{"formula": "Ba2ZnSbP", "sg": "P21/m", "case": "at 300 K", "xc": "r2SCAN+rVV10", "lattice thermal conductivity along the a axis [W/m-K]": 1.1, "lattice thermal conductivity along the b axis [W/m-K]": 3.1, "lattice thermal conductivity along the c axis [W/m-K]": 1.3}
{"formula": "Ti3Pt4Sb4", "sg": "I-42m", "case": "at 300 K", "xc": "r²SCAN", "κph [W/m-K]": 13, "lattice thermal conductivity without isotope scattering [W/m-K]": 13, "κ_lat (grain size 100 nm) [W/m-K]": 5.5, "thermal diffusivity α (lattice only) [mm²/s]": 7.0, "ρc_v [MJ/(m³ K)]": 1.83, "heat-capacity-weighted anharmonic linewidth-to-frequency ratio in percent": 0.42}
{"formula": "CsTi2Cl7", "sg": "P2_1/m", "case": "at 300 K", "xc": "r2SCAN+U+rVV10", "lattice thermal conductivity along the a axis [W/m-K]": 0.46, "lattice thermal conductivity along the b axis [W/m-K]": 1.3, "lattice thermal conductivity along the c axis [W/m-K]": 0.58}
{"formula": "KLiPO3F·H2O", "sg": "P21/c", "case": "at 300 K", "xc": "r²SCAN", "lattice thermal conductivity along the a axis [W/m-K]": 1.1, "lattice thermal conductivity along the b axis [W/m-K]": 1.2, "lattice thermal conductivity along the c axis [W/m-K]": 1.1}
{"formula": "PbGaO(BO3)", "sg": "Pnma", "case": "at 300 K", "xc": "r²SCAN", "lattice thermal conductivity along the a axis [W/m-K]": 2.5, "lattice thermal conductivity along the b axis [W/m-K]": 4.3, "lattice thermal conductivity along the c axis [W/m-K]": 3.1}
{"formula": "Ba3MgTaNbO9", "sg": "P3m1", "case": "at 600 K", "xc": "r²SCAN", "lattice thermal conductivity along the a axis [W/m-K]": 2.9, "lattice thermal conductivity along the b axis [W/m-K]": 2.9, "lattice thermal conductivity along the c axis [W/m-K]": 2.5}
{"formula": "GeSe (germanium selenide)", "sg": "R-3m", "case": "at 600 K", "xc": "r2SCAN+rVV10", "lattice thermal conductivity along the a axis [W/m-K]": 3.7, "lattice thermal conductivity along the b axis [W/m-K]": 3.7, "lattice thermal conductivity along the c axis [W/m-K]": 0.55}
{"formula": "BiAlTeO6", "sg": "P312", "case": "at 600 K", "xc": "r²SCAN", "κph [W/m-K]": 3.4, "lattice thermal conductivity without isotope scattering [W/m-K]": 3.4, "κ_lat (grain size 100 nm) [W/m-K]": 2.8, "thermal diffusivity α (lattice only) [mm²/s]": 1.1, "ρc_v [MJ/(m³ K)]": 3.04, "heat-capacity-weighted anharmonic linewidth-to-frequency ratio in percent": 2.7}
{"formula": "Fe2ZrO5", "sg": "Cmcm", "case": "at 300 K", "xc": "r2SCAN+U", "lattice thermal conductivity along the a axis [W/m-K]": 6.4, "lattice thermal conductivity along the b axis [W/m-K]": 6.0, "lattice thermal conductivity along the c axis [W/m-K]": 7.8}
{"formula": "CsCr5S8", "sg": "C2/m", "case": "at 300 K", "xc": "r²SCAN", "κph [W/m-K]": 7.2, "lattice thermal conductivity without isotope scattering [W/m-K]": 7.3, "κ_lat (grain size 100 nm) [W/m-K]": 5.0, "thermal diffusivity α (lattice only) [mm²/s]": 3.8, "ρc_v [MJ/(m³ K)]": 1.91, "heat-capacity-weighted anharmonic linewidth-to-frequency ratio in percent": 0.74}
{"formula": "Cu2HgSiSe2S2", "sg": "C2", "case": "at 300 K", "xc": "r²SCAN", "κph [W/m-K]": 1.3, "lattice thermal conductivity without isotope scattering [W/m-K]": 1.4, "κ_lat (grain size 100 nm) [W/m-K]": 0.84, "thermal diffusivity α (lattice only) [mm²/s]": 0.74, "ρc_v [MJ/(m³ K)]": 1.82, "heat-capacity-weighted anharmonic linewidth-to-frequency ratio in percent": 4.2}
{"formula": "Dy2O3", "sg": "P-3m1", "case": "at 600 K", "xc": "r²SCAN", "lattice thermal conductivity along the a axis [W/m-K]": 3.0, "lattice thermal conductivity along the b axis [W/m-K]": 3.0, "lattice thermal conductivity along the c axis [W/m-K]": 2.8}
{"formula": "hexagonal perovskite rubidium magnesium hydride", "case": "at 300 K", "xc": "r²SCAN", "κph [W/m-K]": 6.6, "lattice thermal conductivity without isotope scattering [W/m-K]": 7.0, "κ_lat (grain size 100 nm) [W/m-K]": 3.4, "thermal diffusivity α (lattice only) [mm²/s]": 4.0, "ρc_v [MJ/(m³ K)]": 1.64, "heat-capacity-weighted anharmonic linewidth-to-frequency ratio in percent": 2.7}
{"formula": "Nb4SiTe4", "sg": "Pbam", "case": "at 300 K", "xc": "r2SCAN+rVV10", "remark": "metallic, and in good metals electrons carry most of the heat; the lattice part leaves out scattering by electrons, so may be too high", "κph [W/m-K]": 7.6, "lattice thermal conductivity without isotope scattering [W/m-K]": 8.3, "κ_lat (grain size 100 nm) [W/m-K]": 3.9, "thermal diffusivity α (lattice only) [mm²/s]": 5.2, "ρc_v [MJ/(m³ K)]": 1.46, "heat-capacity-weighted anharmonic linewidth-to-frequency ratio in percent": 0.97, "lab value": "thermal conductivity 1.1 W/(m K) (polycrystal, 295 K, four-contact method)"}
{"formula": "CoRu", "sg": "Pmma", "case": "at 600 K", "xc": "r²SCAN", "remark": "metallic, and in good metals electrons carry most of the heat; the lattice part leaves out scattering by electrons, so may be too high", "κph [W/m-K]": 9.2, "lattice thermal conductivity without isotope scattering [W/m-K]": 9.6, "κ_lat (grain size 100 nm) [W/m-K]": 7.9, "thermal diffusivity α (lattice only) [mm²/s]": 2.8, "ρc_v [MJ/(m³ K)]": 3.35, "heat-capacity-weighted anharmonic linewidth-to-frequency ratio in percent": 1.2}
{"formula": "Ga2TeSeS", "sg": "Cc", "case": "at 300 K", "xc": "r2SCAN+rVV10", "κph [W/m-K]": 4.4, "lattice thermal conductivity without isotope scattering [W/m-K]": 4.5, "κ_lat (grain size 100 nm) [W/m-K]": 2.5, "thermal diffusivity α (lattice only) [mm²/s]": 3.0, "ρc_v [MJ/(m³ K)]": 1.47, "heat-capacity-weighted anharmonic linewidth-to-frequency ratio in percent": 0.97}
{"formula": "Cu2HgSiTe3Se", "sg": "Cm", "case": "at 300 K", "xc": "r2SCAN+rVV10", "lattice thermal conductivity along the a axis [W/m-K]": 1.9, "lattice thermal conductivity along the b axis [W/m-K]": 1.8, "lattice thermal conductivity along the c axis [W/m-K]": 1.6}
{"formula": "Ce3AgSiS7", "sg": "P6_3", "case": "at 600 K", "xc": "r²SCAN", "κph [W/m-K]": 1.0, "lattice thermal conductivity without isotope scattering [W/m-K]": 1.1, "κ_lat (grain size 100 nm) [W/m-K]": 0.90, "thermal diffusivity α (lattice only) [mm²/s]": 0.58, "ρc_v [MJ/(m³ K)]": 1.79, "heat-capacity-weighted anharmonic linewidth-to-frequency ratio in percent": 4.8}
{"formula": "InO(OH) (indium oxyhydroxide)", "sg": "Pmn2_1", "case": "at 600 K", "xc": "r²SCAN", "κph [W/m-K]": 7.5, "lattice thermal conductivity without isotope scattering [W/m-K]": 7.5, "κ_lat (grain size 100 nm) [W/m-K]": 5.3, "thermal diffusivity α (lattice only) [mm²/s]": 2.3, "ρc_v [MJ/(m³ K)]": 3.30, "heat-capacity-weighted anharmonic linewidth-to-frequency ratio in percent": 3.6}
{"formula": "CaAlAsO", "sg": "P6_3mc", "case": "at 300 K", "xc": "r²SCAN", "lattice thermal conductivity along the a axis [W/m-K]": 11, "lattice thermal conductivity along the b axis [W/m-K]": 11, "lattice thermal conductivity along the c axis [W/m-K]": 6.6}
{"formula": "BiAlO3", "sg": "R-3", "case": "at 300 K", "xc": "r2SCAN+rVV10", "κph [W/m-K]": 13, "lattice thermal conductivity without isotope scattering [W/m-K]": 13, "κ_lat (grain size 100 nm) [W/m-K]": 6.8, "thermal diffusivity α (lattice only) [mm²/s]": 6.3, "ρc_v [MJ/(m³ K)]": 2.14, "heat-capacity-weighted anharmonic linewidth-to-frequency ratio in percent": 1.2}
{"formula": "Cu2SiSe3", "sg": "Cmc2_1", "case": "at 300 K", "xc": "r²SCAN", "lattice thermal conductivity along the a axis [W/m-K]": 4.0, "lattice thermal conductivity along the b axis [W/m-K]": 4.0, "lattice thermal conductivity along the c axis [W/m-K]": 4.6}
{"formula": "SrSn(PO4)2", "sg": "C2/c", "case": "at 300 K", "xc": "r²SCAN", "lattice thermal conductivity along the a axis [W/m-K]": 2.1, "lattice thermal conductivity along the b axis [W/m-K]": 3.9, "lattice thermal conductivity along the c axis [W/m-K]": 2.6}
{"formula": "tetragonal magnesium cobalt hydride", "case": "at 300 K", "xc": "r²SCAN", "κph [W/m-K]": 8.9, "lattice thermal conductivity without isotope scattering [W/m-K]": 9.1, "κ_lat (grain size 100 nm) [W/m-K]": 6.6, "thermal diffusivity α (lattice only) [mm²/s]": 3.3, "ρc_v [MJ/(m³ K)]": 2.67, "heat-capacity-weighted anharmonic linewidth-to-frequency ratio in percent": 6.0}